How well do first-principles methods describe Na4PuO4(OH)3·2H2O (P-1)?

Volume: calculated: DFT-r2SCAN 10.88 Å³/atom; r2SCAN+U 10.89 Å³/atom | lab: 11.02 Å³/atom (100 K, diffraction)